Calculated properties

GFN1-xTB (tight binding) run on ordered Sn₀.₅Ge₀.₅ in Pmma, under 6 GPa finished: volume = 26.2 Å³/atom
DFT-PBEsol run on SrFeCO2 in P4/mmm, +0.75% uniaxial strain along [001] finished: density of states within about 0.2 eV of the Fermi level = 0.361 states/eV per atom, spin polarisation near the Fermi level = -5.39 %, largest spin moment on one atom = 2.109 μB
rev-vdW-DF2 run on ordered Hf₀.₅Ti₀.₅Se₂ in P3̄m1, under uniaxial strain of +1% in the [112̄0] direction finished: volume = 23.3 Å³/atom
DFT-PBEsol run on InAlS3 in P63/mmc, +1% uniaxial strain along [11-20] finished: lattice constant c = 15.19 Å, density = 3.863 g/cm³, mean distance to the nearest neighbour = 2.413 Å, shortest distance from S to its first shell of neighbours = 2.272 Å, longest distance from S to its first shell of neighbours = 2.657 Å, mean transverse strain = -0.384 %
PBEsol+D3(BJ) run on ordered Mg₀.₂₅Cd₀.₂₅Zn₀.₅S in P3m1, under uniaxial strain of +1.5% in the [0001] direction finished: computed smallest direct gap = 1.518 eV
r2SCANh run on tetragonal PbTiO₃, +1% (001) biaxial strain finished: computed band gap = 3.03 eV
DFT (r2SCAN) run on Ba₃Al₂Si₂ in Immm, +1.5% (100) biaxial strain finished: lattice constant a = 4.288 Å, lattice constant b = 5.218 Å, lattice constant c = 20.25 Å, density = 3.827 g/cm³, mean distance to the nearest neighbour = 2.981 Å, shortest distance from Ba to its first shell of neighbours = 3.530 Å; vs measured: Ba3Al2Si2 (Immm): a = 4.204, b = 5.081, c = 19.57 Å (diffraction, on the paper's own axes)
MACE-MPA-0+D3(BJ) (machine-learned potential) run on Li₂Bi₂SO₃ in Imm2 finished: formation energy = -1.35 eV/atom
hybrid DFT (HSE06) run on NaNbO₃ in R3m finished: computed smallest direct gap = 4.957 eV; vs measured: NaNbO3 (Pbcm): smallest direct gap = 4.45 eV (295 K, spectroscopic ellipsometry)
DFT (LDA) run on Eu4Ag3InAs4 in P-6m2, at 1 GPa (remark: doubtful) finished: density of states within about 0.4 eV of the Fermi level = 1.033 states/eV per atom, spin polarisation near the Fermi level = 71.54 %
DFT (r2SCAN) run on CdCuSSe in P3m1, at 4 GPa finished: lattice constant a = 3.782 Å, lattice constant c = 6.792 Å, density = 5.664 g/cm³, mean distance to the nearest neighbour = 2.334 Å, mean distance from the Cu site to its 4 nearest neighbours = 2.288 Å
MEAM (force field) run on hcp Rh in P6₃/mmc, under uniaxial strain of +0.5% in the [0001] direction finished: energy relative to the unstrained cell = 0.531 meV/atom, uniaxial stress, positive in tension = 2.417 GPa
DFT-PBE run on ordered Ta₀.₇₅Nb₀.₂₅C in Cmmm, under uniaxial strain of -3% in the [001] direction finished: volume = 11.1 Å³/atom
DFT-PBE run on BN in F4̄3m, +2% (001) biaxial strain (remark: without LO-TO splitting) finished: highest zone-center phonon frequency = 1002 cm-1; vs measured: unstrained BN (zinc blende (cubic), F-43m): highest zone-centre phonon = 1056 cm⁻¹ (Raman scattering)
DFT (r2SCAN) run on C49 ZrSi₂ finished: density of states within about 0.2 eV of the Fermi level = 0.233 states/eV per atom
PBE+D3(BJ) run on InGaSeTe in P-6m2 finished: lattice constant a = 4.049 Å, lattice constant c = 16.69 Å, density = 5.482 g/cm³, mean distance to the nearest neighbour = 2.611 Å
DFT (r2SCAN) run on YbTe in Fm3̄m finished: volume = 30.9 Å³/atom; vs measured: volume = 32.25 Å³/atom (diffraction)
EAM (force field) run on NiCuAl2 in R3m (remark: doubtful: it relaxed to a cell whose proportions differ from the given one's by over 8%) finished: volume = 14.1 Å³/atom
rev-vdW-DF2 run on WSeTe in P-6m2, +1.5% biaxial strain in the (0001) plane, other dimensions held finished: mean electron effective mass = 0.45 m_e
PBE+D3 run on CdSiN2 in P3m1, on the lattice of ZnSiN2 finished: computed band gap = 0.21 eV
DFT-PBEsol run on HfTiN2 in P-6m2 finished: volume = 10.4 Å³/atom
GFN1-xTB (tight binding) run on beta-Si3N4 in P63/m, +2.25% biaxial strain in the (0001) plane finished: computed band gap = 4.33 eV; vs measured: unstrained Si3N4 (amorphous): band gap = 5.0 eV (298 K)
DFT (LDA) run on C54 TiSi2 in Fddd, +2% biaxial strain in the (001) plane finished: volume = 14.0 Å³/atom; vs measured: unstrained TiSi2 (Fddd): volume = 14.14 Å³/atom (diffraction)
MACE-MPA-0 (machine-learned potential) run on HgZnO2 in Cmmm, +2.4% uniaxial strain along [100] finished: energy relative to the unstrained cell = 1.833 meV/atom, uniaxial stress, positive in tension = 1.543 GPa